DFT results

an independent-particle absorption spectrum (r2SCAN, shifted to HSE06's gap) gives orthorhombic Ta3O7F [Cmm2] (gap: HSE06, wavelength: 450, thickness: 500) a calculated height of the onset of absorption above the band gap of 0.78 eV, a refractive index at 450 nm of 2.24 and a birefringence at 450 nm of 0.405.
an independent-particle absorption spectrum (r2SCAN, shifted to G0W0's gap) predicts that tetragonal Mg4Te3Se [P-4m2] (gap: G0W0, wavelength: 589, thickness: 10000) has a calculated height of the onset of absorption above the band gap of 0.06 eV, a refractive index at 589 nm of 2.20 and a birefringence at 589 nm of 0.011.
an independent-particle absorption spectrum (r2SCAN, shifted to HSE06's gap) predicts that tetragonal Cd2Ge7O16 [P-4b2] (gap: HSE06, wavelength: 589, thickness: 500) has a calculated height of the onset of absorption above the band gap of 0.12 eV, a refractive index at 589 nm of 1.84 and a birefringence at 589 nm of 0.004.
an independent-particle absorption spectrum (r2SCAN, shifted to HSE06's gap) gives cubic Nd3Cu3Sb4 [I-43d] (gap: HSE06, wavelength: 589, thickness: 500) (remark: 4f levels left out) a calculated height of the onset of absorption above the band gap of 0.27 eV, a refractive index at 589 nm of 5.22 and a birefringence at 589 nm of 0.000.
an independent-particle absorption spectrum (r2SCAN, shifted to HSE06's gap) gives Rh2O3(II)-type diindium trioxide a calculated height of the onset of absorption above the band gap of 0.50 eV, a birefringence at 589 nm of 0.014 and a refractive index at 589 nm of 2.13. In the lab, In2O3 (Ia-3) shows a refractive index of 1.9985 (minimum-deviation prism).
an independent-particle absorption spectrum (r2SCAN, shifted to HSE06's gap) predicts that brownmillerite barium indium oxide has a calculated height of the onset of absorption above the band gap of 0.80 eV, a birefringence at 589 nm of 0.094 and a refractive index at 589 nm of 2.06.
r²SCAN gives Ag2HgSiSeS3 [Cm] (gap: own, wavelength: 589, thickness: 500) a calculated height of the onset of absorption above the band gap of 0.27 eV, a calculated Kane energy of the transition across the least direct gap of 1.02 eV, a refractive index at 589 nm of 2.86 and a birefringence at 589 nm of 0.149.
an independent-particle absorption spectrum (r2SCAN, shifted to HSE06's gap) gives tetragonal ZnBeTe2 [P-4m2] a calculated height of the onset of absorption above the band gap of 0.73 eV, a birefringence at 589 nm of 0.029 and a refractive index at 589 nm of 2.89.
r2SCAN+U predicts that xanthiosite (Ni3(AsO4)2) [P21/c] (gap: own, wavelength: 589, thickness: 50) has a calculated height of the onset of absorption above the band gap of 0.67 eV, a calculated Kane energy of the transition across the least direct gap of 0.03 eV, a refractive index at 589 nm of 2.05 and a birefringence at 589 nm of 0.064.
an independent-particle absorption spectrum (r2SCAN, shifted to HSE06's gap) gives triclinic lithium yttrium double molybdate (LiYMo2O8) [P-1] a calculated height of the onset of absorption above the band gap of 0.06 eV, a birefringence at 589 nm of 0.023 and a refractive index at 589 nm of 2.07.
an independent-particle absorption spectrum (r2SCAN, shifted to G0W0's gap) predicts that cubic GeSi7 [P-43m] has a calculated height of the onset of absorption above the band gap of 1.92 eV, a birefringence at 589 nm of 0.000 and a refractive index at 589 nm of 3.69.
an independent-particle absorption spectrum (r2SCAN, shifted to HSE06's gap) predicts that Cd4BeTe5 [I-4] (gap: HSE06, wavelength: 589, thickness: 30) has a calculated height of the onset of absorption above the band gap of 0.04 eV, a refractive index at 589 nm of 3.06 and a birefringence at 589 nm of 0.021.
an independent-particle absorption spectrum (r2SCAN, shifted to HSE06's gap) gives SrBi4Ti4O15 [Cmc21] a calculated height of the onset of absorption above the band gap of 0.21 eV, a birefringence at 589 nm of 0.067 and a refractive index at 589 nm of 2.38.
an independent-particle absorption spectrum (r2SCAN, shifted to HSE06's gap) gives Rh2O3(II)-type aluminum(III) oxide a calculated height of the onset of absorption above the band gap of 0.05 eV, a birefringence at 589 nm of 0.003 and a refractive index at 589 nm of 1.75. Experimentally, Al2O3 (sapphire, R-3c) has a size of the birefringence of 0.0079 (single crystal, at 900 nm) and a refractive index of 1.769 (at 589.3 nm, 293 K).
an independent-particle absorption spectrum (r2SCAN, shifted to HSE06's gap) gives tetragonal strontium gallium tantalate (Sr2GaTaO6) [I4/m] (gap: HSE06, wavelength: 589, thickness: 500) a calculated height of the onset of absorption above the band gap of 0.20 eV, a refractive index at 589 nm of 2.02 and a birefringence at 589 nm of 0.007.
an independent-particle absorption spectrum (r2SCAN+rVV10, shifted to HSE06's gap) predicts that tetragonal silver gallium ditelluride (AgGaTe2) [I-42d] has a calculated height of the onset of absorption above the band gap of 0.17 eV, a birefringence at 589 nm of 0.008 and a refractive index at 589 nm of 3.71. Experimentally, it has a size of the birefringence of 0.038 (at 1300 nm) and a refractive index of 3 (infrared refractive index).
an independent-particle absorption spectrum (r2SCAN+U, shifted to G0W0's gap) gives double perovskite NiMnSc2O6 (gap: G0W0, wavelength: 413, thickness: 200) a calculated height of the onset of absorption above the band gap of 0.16 eV, a refractive index at 413 nm of 3.26 and a birefringence at 413 nm of 0.633.
an independent-particle absorption spectrum (r2SCAN, shifted to HSE06's gap) gives columbite titanium(IV) oxide (gap: HSE06, wavelength: 589, thickness: 500) a calculated height of the onset of absorption above the band gap of 0.07 eV, a refractive index at 589 nm of 2.51 and a birefringence at 589 nm of 0.199. When TiO2 (phase not stated) is measured, the refractive index is 2.71 and the size of the birefringence is 0.287 (single crystal).
an independent-particle absorption spectrum (r2SCAN, shifted to HSE06's gap) predicts that YSc3O6 [Ia-3] has a calculated height of the onset of absorption above the band gap of 0.69 eV.
an independent-particle absorption spectrum (r2SCAN, shifted to HSE06's gap) predicts that thortveitite-type indium pyrosilicate has a calculated height of the onset of absorption above the band gap of 0.21 eV, a birefringence at 589 nm of 0.069 and a refractive index at 589 nm of 1.76.
an independent-particle absorption spectrum (r2SCAN, shifted to HSE06's gap) gives LiGaS2 [Pna21] a calculated height of the onset of absorption above the band gap of 0.06 eV, a birefringence at 589 nm of 0.020 and a refractive index at 589 nm of 2.22.
an independent-particle absorption spectrum (r2SCAN, shifted to HSE06's gap) predicts that CaMgB2O5 [P21/c] (gap: HSE06, wavelength: 589, thickness: 500) has a calculated height of the onset of absorption above the band gap of 0.53 eV, a refractive index at 589 nm of 1.67 and a birefringence at 589 nm of 0.042.